Calculated properties

## CaAlSiN3 [Cc]
RPBE results
length of lattice vector a: 9.981 angstrom
b-axis lattice constant: 5.732 angstrom
c-axis lattice parameter: 5.111 angstrom
angle between the a and c axes: 90.07 degrees

## orthorhombic perovskite NaOsO3
DFT-LDA results
Os spin moment: 0.00 μ_B
experiment: ordered moment = 1 μB (perovskite, for Os)

## Li2Mo2O5(SeO3)2 [Pmn2_1]
r2SCAN+D4 results
length of lattice vector a: 8.252 angstrom
b-axis lattice constant: 16.581 angstrom
c-axis lattice parameter: 19.136 angstrom

## β-UO3 [P21]
r2SCAN+rVV10 results
remark: it relaxed far from the starting structure
theoretical VBM–CBM gap: 1.89 eV
experiment: band gap = 2.17 eV (experimental value quoted from Idriss)